Simulation summary

Within MACE-MPA-0 (machine-learned potential), tetragonal Ba$_{2}$CaO$_{6}$W [I4/m] is found to have an average volume per atom of 15 Å³/atom. In the lab, it shows a volume of 14.76 Å³/atom (diffraction).
HfZrTi2O8 [C222] was studied in HSE06, where its calculated band gap equals 3.7 eV.
monoclinic GeN$_{8}$Si$_{2}$Sn$_{2}$Zr [Pm] was studied in PBE, where its m$_{e}$* equals 0.30 m0.
A 2D form of rhombohedral BiI$_{6}$Y [R3] (1 layer thick) was studied in LDA (remark: doubtful: it includes the strain energy of another functional's geometry), where its ΔE$_{f}$ equals -1.3 eV atom⁻¹.
Within PBEsol, ScBi₂AlO₆ [R3, rhombohedral] is found to have a C$_{13}$ of 56.13 GPa, a C$_{33}$ of 169.5 GPa and a C$_{44}$ of 56.33 GPa.
Within r2SCAN, trigonal CdTe$_{2}$Zn [P3m1] is found to have a lattice parameter along the a axis of 4.461 Å, a c-axis length of 7.390 Å, a ρ$_{calc}$ of 5.645 g/cc, an avg. NN distance r$_{NN}$ of 2.702 Å and a minimum atomic pair distance r$_{min}$ of 2.654 Å.
The (110) surface of ZrPtGe [F-43m] (8.7 Å film) was studied in PBEsol, where its avg. NN distance r$_{NN}$ equals 2.575 Å, its film thickness measured between the outermost atomic centers equals 6.528 Å and its minimum atomic pair distance r$_{min}$ equals 2.518 Å.
Within PBEsol, a (11-20)-oriented trigonal As$_{2}$Ga$_{2}$InP surface [P3m1] (thickness t = 4.0 Å) is found to have a surface energy per unit area of 0.5 J/m2.
Within LDA, rhombohedral O$_{11}$Ta$_{2}$W$_{2}$ [R-3m] (remark: doubtful) is found to have a hole effective mass m$_{h}$* harmonically averaged over directions of 2.685 m0.
The neutral C vacancy (VC) (site 1 of 3) in rhombohedral C$_{5}$Ti$_{8}$ [R-3m] (26-atom supercell, Ti-rich conditions) was studied in PET-MAD-S 1.6 (machine-learned potential), where its defect formation enthalpy ΔH$_{f}$ equals 0.7 eV.
Within GFN1-xTB (tight binding), Ga5P4Sb [Imm2] is found to have an average volume per atom of 24 Å³/atom.
A (0 1 0)-oriented surface of cotunnite (Cl$_{2}$Pb) [Pnma] (thickness t = 4.5 Å) was studied in PET-OMAD-S (machine-learned potential), where its surface energy per unit area equals 0.1 J/m2.